First-principles data

PBE+D3(BJ) predicts that a nanosheet of ordered GaSe0.5S0.5 has a lattice constant a of 3.692 Å, a mean distance to the nearest neighbour of 2.420 Å and a height between the outermost atoms of 4.750 Å.
PBE+D3(BJ) gives a sheet of HfSe2 (two layers, turned 180°, Se over a hollow) a lattice constant a of 3.632 Å, a mean distance to the nearest neighbour of 2.690 Å, a height between the outermost atoms of 9.661 Å and a spacing of the two layers' centres of 6.286 Å.
PBE gives rhombohedral bismuth a lattice constant a of 4.582 Å, a lattice constant c of 12.16 Å, a density of 9.413 g/cm³, a mean distance to the nearest neighbour of 3.107 Å and a mean distance from Bi to its 3 nearest neighbours of 3.107 Å. As measured, Bi (R-3m) has a = 4.535, c = 11.814 Å (A7, hexagonal axes) and a density of 9.808 g/cm³ (298 K).
rev-vdW-DF2 predicts that a nanosheet of GeBiSbS4 (bilayer, 0° twist, S atop S) has a lattice constant a of 3.893 Å, a mean distance to the nearest neighbour of 2.678 Å, a height between the outermost atoms of 23.66 Å and a spacing of the two layers' centres of 13.58 Å.
PBE gives CsLaZr2O6 (Amm2) a lattice constant a of 8.403 Å, a lattice constant b of 5.941 Å, a lattice constant c of 5.999 Å, a density of 6.102 g/cm³, a mean distance to the nearest neighbour of 2.213 Å and a mean distance from Zr to its 6 nearest neighbours of 2.125 Å.
PBE+D3(BJ) predicts that a nanosheet of PtSSe (double layer, interlayer rotation 180°, Se–Se eclipsed across the interface) has a lattice constant a of 3.628 Å, a mean distance to the nearest neighbour of 2.443 Å, a height between the outermost atoms of 7.762 Å and a spacing of the two layers' centres of 5.201 Å.
PBE+D3(BJ) gives α-stannous oxide (P4/nmm, no. 129) a lattice constant a of 3.838 Å, a lattice constant c of 4.748 Å, a density of 6.396 g/cm³, a mean distance to the nearest neighbour of 2.243 Å and a mean distance from Sn to its 4 nearest neighbours of 2.243 Å. Experimentally, it has a = 3.799, c = 4.841 Å (diffraction) and a density of 6.446 g/cm³ (tetragonal).
r2SCAN gives A15 Mo3Ir a lattice constant a of 4.973 Å, a density of 12.96 g/cm³, a mean distance to the nearest neighbour of 2.560 Å and a mean distance from Ir to its 12 nearest neighbours of 2.780 Å. Measurements on Mo3Ir (Pm-3n) find a = 4.972 Å (Cr3Si type).
PBE gives NaTi2O3 (P-3m1, no. 164) a lattice constant a of 3.058 Å, a lattice constant c of 7.806 Å, a density of 4.380 g/cm³, a mean distance to the nearest neighbour of 2.150 Å and a mean distance from Na to its 6 nearest neighbours of 2.392 Å.
PBEsol predicts that hexagonal caesium cadmium bromide has a lattice constant a of 7.621 Å, a lattice constant c of 6.697 Å, a density of 4.782 g/cm³, a mean distance to the nearest neighbour of 2.973 Å and a mean distance from Cd to its 6 nearest neighbours of 2.764 Å. Measurements on CsCdBr3 (P63/mmc) find a = 7.68, c = 6.73 Å (RbNiCl3 type, X-ray diffraction) and a density of 4.77 g/cm³ (hexagonal).
PBE+D3(BJ) gives a sheet of ZnAl2S4 a lattice constant a of 3.627 Å, a mean distance to the nearest neighbour of 2.273 Å and a height between the outermost atoms of 9.032 Å.
PBE+D3(BJ) gives a nanosheet of ScBiSe2Te (bilayer, 0° twist, Te atop Sc) a lattice constant a of 4.046 Å, a mean distance to the nearest neighbour of 2.825 Å, a height between the outermost atoms of 16.54 Å and a spacing of the two layers' centres of 9.768 Å.
r2SCAN predicts that silver aluminium telluride (I-42d, no. 122) has a lattice constant a of 6.375 Å, a lattice constant c of 12.10 Å, a density of 5.269 g/cm³, a mean distance to the nearest neighbour of 2.676 Å and a mean distance from Al to its 4 nearest neighbours of 2.635 Å. As measured, it has a = 6.3 Å (chalcopyrite, 300 K).
PBEsol gives ordered Ta0.5Nb0.5N (P-6m2, no. 187) a lattice constant a of 2.930 Å, a lattice constant c of 5.731 Å, a density of 11.76 g/cm³, a mean distance to the nearest neighbour of 2.215 Å and a mean distance from N to its 6 nearest neighbours of 2.217 Å.
PBE predicts that In3NPAs (P3m1, no. 156) has a lattice constant a of 4.042 Å, a lattice constant c of 10.06 Å, a density of 5.417 g/cm³, a mean distance to the nearest neighbour of 2.397 Å and a mean distance from As to its 4 nearest neighbours of 2.612 Å.
rev-vdW-DF2 gives a nanosheet of boron nitride (bilayer, 0° twist, N atop N) a lattice constant a of 2.509 Å, a mean distance to the nearest neighbour of 1.449 Å, a height between the outermost atoms of 3.560 Å and a spacing of the two layers' centres of 3.559 Å.
PBEsol gives ScTlSe2 (R-3m, no. 166) a lattice constant a of 3.896 Å, a lattice constant c of 22.74 Å, a density of 6.788 g/cm³, a mean distance to the nearest neighbour of 2.830 Å and a mean distance from Se to its 3 nearest neighbours of 2.704 Å. In the lab, it shows a = 3.937, c = 23.194 Å (powder).
PBE gives ordered Hg0.5Zn0.5Se (R3m, no. 160) a lattice constant a of 4.235 Å, a lattice constant c of 20.91 Å, a density of 6.503 g/cm³, a mean distance to the nearest neighbour of 2.544 Å and a mean distance from Se to its 4 nearest neighbours of 2.604 Å.
PBE+D3(BJ) gives a nanosheet of vanadium disulfide (bilayer, parallel stacking, S above subsurface S) a lattice constant a of 3.134 Å, a mean distance to the nearest neighbour of 2.332 Å, a height between the outermost atoms of 8.594 Å and a spacing of the two layers' centres of 5.634 Å.
r2SCAN predicts that 2H-barium manganite (P6_3/mmc, no. 194) (remark: not the ground state) has a lattice constant a of 5.703 Å, a lattice constant c of 4.878 Å, a density of 5.809 g/cm³, a mean distance to the nearest neighbour of 2.095 Å and a mean distance from Ba to its 12 nearest neighbours of 2.953 Å. When it is measured, a = 5.7, c = 4.816 Å (295 K, powder X-ray diffraction). When BaMnO3 (β, hexagonal, P63/mmc) is measured, the density is 6.07 g/cm³ (pycnometry).
PBEsol gives Cs2CdPbBr6 (Fm-3m, no. 225) a lattice constant a of 11.34 Å, a density of 4.847 g/cm³, a mean distance to the nearest neighbour of 3.011 Å and a mean distance from Br to its 2 nearest neighbours of 2.836 Å.
PBE+D3(BJ) predicts that a nanosheet of tin(IV) sulfide (bilayer, parallel stacking, S above subsurface S) has a lattice constant a of 3.660 Å, a mean distance to the nearest neighbour of 2.580 Å, a height between the outermost atoms of 8.789 Å and a spacing of the two layers' centres of 5.826 Å.
rev-vdW-DF2 gives a nanosheet of WSeTe (bilayer, 180° twist, Se on top of Te) a lattice constant a of 3.415 Å, a mean distance to the nearest neighbour of 2.615 Å, a height between the outermost atoms of 10.95 Å and a spacing of the two layers' centres of 7.436 Å.
PBE+D3(BJ) gives a nanosheet of AuInSe2 (double layer, interlayer rotation 180°, Au–Au eclipsed across the interface) a lattice constant a of 4.320 Å, a mean distance to the nearest neighbour of 2.580 Å, a height between the outermost atoms of 10.87 Å and a spacing of the two layers' centres of 7.173 Å.